* Co₂IrNiAs₂ (space group P6̄2m), (0001) plane strained biaxially by +1%: DFT-PBE lattice constant a 6.489 Å, lattice constant c 6.503 Å, density 10.90 g/cm³, mean distance to the nearest neighbour 2.389 Å, shortest distance from Co to its first shell of neighbours 2.446 Å, longest distance from Co to its first shell of neighbours 2.923 Å
* Ba3HfTi2O9 (space group Amm2), +1.2% uniaxial strain along [001]: DFT-r2SCAN lattice constant a 12.00 Å, lattice constant b 5.798 Å, lattice constant c 5.900 Å, density 6.715 g/cm³, mean distance to the nearest neighbour 2.107 Å, shortest distance from Ti to its first shell of neighbours 1.851 Å
* ScAl₂N₃ (space group Cm), ε_[100] = -1.2%, uniaxial: DFT-PBE lattice constant a 11.62 Å, lattice constant b 3.272 Å, lattice constant c 7.668 Å, density 3.296 g/cm³, mean distance to the nearest neighbour 1.926 Å, shortest distance from Sc to its first shell of neighbours 2.019 Å
* Co₂HfSi₂ (space group I4/mmm): DFT-PBE lattice constant a 3.736 Å, lattice constant c 9.636 Å, density 8.706 g/cm³, mean distance to the nearest neighbour 2.373 Å, shortest distance from Hf to its first shell of neighbours 2.887 Å, longest distance from Hf to its first shell of neighbours 3.048 Å
* Ce₂LaO₃ (space group P3̄m1): DFT-PBEsol lattice constant a 3.512 Å, lattice constant c 8.641 Å, density 8.403 g/cm³, mean distance to the nearest neighbour 2.469 Å
* Hf₃NbTi₂C₆ (space group C2/m), (001) plane strained biaxially by +1%: DFT-PBE lattice constant a 16.67 Å, lattice constant b 3.231 Å, lattice constant c 5.514 Å, density 9.401 g/cm³, mean distance to the nearest neighbour 2.251 Å, shortest distance from Ti to its first shell of neighbours 2.218 Å
* PtPdGeSi (space group P2₁/m): DFT-r2SCAN lattice constant a 5.661 Å, lattice constant b 3.605 Å, lattice constant c 6.142 Å, density 10.65 g/cm³, mean distance to the nearest neighbour 2.450 Å, β of the conventional cell 90.06 °
* In₄NPAs₂ (space group R3m), ε_[0001] = -4.5%, uniaxial: DFT-PBE lattice constant a 4.189 Å, lattice constant c 39.05 Å, density 5.490 g/cm³, mean distance to the nearest neighbour 2.455 Å, shortest distance from N to its first shell of neighbours 2.160 Å, longest distance from N to its first shell of neighbours 2.458 Å
* NaCl-type SnAs, at 4 gigapascals: DFT-PBEsol lattice constant a 5.624 Å, density 7.232 g/cm³, mean distance to the nearest neighbour 2.812 Å, shortest distance from Sn to its first shell of neighbours 2.812 Å, longest distance from Sn to its first shell of neighbours 2.812 Å, change in volume -4.751 %; vs observed: SnAs (rock salt, Fm-3m) at ambient pressure: a = 5.725 Å
* LaCrGe₃ (space group P6₃/mmc): DFT-PBE lattice constant a 6.211 Å, lattice constant c 5.758 Å, density 7.058 g/cm³, mean distance to the nearest neighbour 2.633 Å, shortest distance from Ge to its first shell of neighbours 2.512 Å, longest distance from Ge to its first shell of neighbours 2.646 Å; vs observed: a = 6.169, c = 5.752 Å (hexagonal perovskite, 5 K, neutron powder diffraction)
* HfNbO₄ (space group P4̄m2): DFT-PBE lattice constant a 3.578 Å, lattice constant c 5.147 Å, density 8.451 g/cm³, mean distance to the nearest neighbour 2.051 Å, shortest distance from O to its first shell of neighbours 2.042 Å, longest distance from O to its first shell of neighbours 2.061 Å
* Ti₂NF₂Cl (space group Pmmm): DFT-PBEsol lattice constant a 3.032 Å, lattice constant b 3.895 Å, lattice constant c 6.706 Å, density 3.842 g/cm³, mean distance to the nearest neighbour 2.067 Å, shortest distance from F to its first shell of neighbours 1.962 Å
* calcite-type GaBO3 (space group R-3c): DFT-r2SCAN lattice constant a 4.572 Å, lattice constant c 14.20 Å, density 4.982 g/cm³, mean distance to the nearest neighbour 1.500 Å, shortest distance from Ga to its first shell of neighbours 1.992 Å, longest distance from Ga to its first shell of neighbours 1.992 Å; vs observed: a = 4.571, c = 14.192 Å (single crystal, 293 K, single-crystal X-ray diffraction)
* TiSi₂O₆ (space group C2), (100) plane strained biaxially by +2%: DFT-PBEsol lattice constant a 9.353 Å, lattice constant b 5.064 Å, lattice constant c 5.800 Å, density 2.419 g/cm³, mean distance to the nearest neighbour 1.647 Å, shortest distance from O to its first shell of neighbours 1.626 Å
* WS₃ (space group P6/mmm): DFT-PBEsol lattice constant a 9.027 Å, lattice constant c 4.637 Å, density 4.263 g/cm³, mean distance to the nearest neighbour 2.323 Å, shortest distance from S to its first shell of neighbours 2.318 Å, longest distance from S to its first shell of neighbours 2.328 Å
* δ-MoN (space group P6₃mc), (0001) plane strained biaxially by -0.75%: DFT-PBE lattice constant a 5.703 Å, lattice constant c 5.678 Å, density 9.131 g/cm³, mean distance to the nearest neighbour 2.143 Å, shortest distance from N to its first shell of neighbours 2.126 Å, longest distance from N to its first shell of neighbours 2.222 Å; vs observed: unstrained MoN (hexagonal): density 9.2 g/cm³ (298 K); unstrained MoN (hexagonal, N superlattice, P63mc): a = 5.725, c = 5.608 Å